DFT results

compound; symmetry; system; method; remark; result; experiment
ordered BeTe0.5Se0.5; R3m; -; vdW-DF-cx; -; formation enthalpy -0.6 eV per atom; -
RuRhAs2; Pmn2_1; (101) facet; RPBE; -; "Ead of H using RPBE -0.07 eV; RPBE adsorption energy of CH3 0.79 eV; RPBE adsorption energy of H relative to that of CH3 -0.86 eV"; -
HfNi2Si2; I4/mmm; (103) facet, without spin polarization; r2SCAN; -; WF 4.5 eV; -
Ca2Tl3Bi3; Pmmm; -; r²SCAN+rVV10; -; magnetic moment 0.0 Bohr magnetons per atom; -
ordered BSe0.5S0.5; P3m1; -; r2SCAN; -; formation enthalpy -0.3 eV per atom; -
LuNi4Cd; F-43m; -; r²SCAN+rVV10; -; mean atomic volume 14 Å^3/atom; -
Si: silicon with 2 Sb added and 1 Si removed, in charge state +1, structure 110f7d; -; -; r2SCAN; -; E_rel (start = 0) 0.07 eV; -
brucite (Mg(OH)2); -; -; a hybrid's calculation of manganese's light (HSE06 ΔSCF on r²SCAN+U's structure, scaled to measurement); -; emission energy Eem of Mn²⁺ 1.58 eV; -
LuSbO4; P2/c; -; r2SCAN; -; mean atomic volume 12 Å^3/atom; -
Ca3Pb2Bi2O12; R-3; -; r2SCAN; -; magnetic moment 0.0 Bohr magnetons per atom; -
BN; F-43m; (331) facet; r²SCAN+rVV10; may be polar; surface energy σ 4.3 J/m²; -
calcite-type AlBO3; R-3c; gap: HSE06, wavelength: 193, thickness: 500; an independent-particle absorption spectrum (r²SCAN, shifted to HSE06's gap); -; "computed energy of the absorption threshold above the fundamental gap 0.59 eV; index of refraction n for 193 nm light 1.85; birefringence Δn at 193 nm 0.091"; -
Pd6SiSb2; P-62m; (10-10) facet; PET-MAD, on a structure that it relaxed and DFT didn't; -; "adsorption energy of atomic hydrogen with the structure optimized and evaluated by a machine-learning potential -0.26 eV; adsorption energy of atomic sulfur with the structure optimized and evaluated by a machine-learning potential -0.94 eV; ΔE_ads(H*) − ΔE_ads(S*) (MLFF energies, MLFF-optimised structures) 0.68 eV"; -
ScAu2Ga; Fm-3m; -; r²SCAN+rVV10; -; magnetic moment 0.0 Bohr magnetons per atom; -
PaNiGa5; P4/mmm; (112) facet; PET-MAD, on a structure that it relaxed and DFT didn't; -; "adsorption energy of atomic hydrogen with the structure optimized and evaluated by a machine-learning potential -0.33 eV; CO adsorption energy from relaxation with a machine-learned potential -1.51 eV; ΔE_H* − ΔE_CO* (ML potential, structure optimized with the same potential) 1.17 eV"; -
In3SnI5; P-3m1; -; TASK; -; computed TASK lowest direct band gap minus fundamental band gap 0.00 eV; -
Cu2Zn2O3; C2; -; HSE06; -; computed direct band gap 2.68 eV; -
RbGeBr3; Pc; -; r²SCAN+rVV10; -; mean atomic volume 34 Å^3/atom; RbGeBr3 (Pna21): volume 34.80 Å³/atom (diffraction)
LaNi2Si2; I4/mmm; -; r2SCAN; -; mean atomic volume 16 Å^3/atom; -
3C-C (thickness 10 µm, doping 2e15 cm⁻³); -; -; Quantum ESPRESSO (PBE); -; "electrical breakdown voltage 2110 V; electron drift velocity vd at breakdown 1.72 10⁷ cm/s"; -
NbFeAs; Pnma; -; r²SCAN+rVV10; -; formation enthalpy -0.4 eV per atom; -
HfZr2; C2/m; -; r2SCAN; -; formation enthalpy 0.0 eV per atom; -
PuAl4; I4/mmm; -; r2SCAN; -; magnetic moment 0.0 Bohr magnetons per atom; -
Sb solute in Rh under −1.5 GPa at T = 770 °C; -; -; PBEsol barriers and modes in the five-frequency model; positive pressure is hydrostatic tension; log10 of the impurity diffusion coefficient in cm² s⁻¹ -19.76; -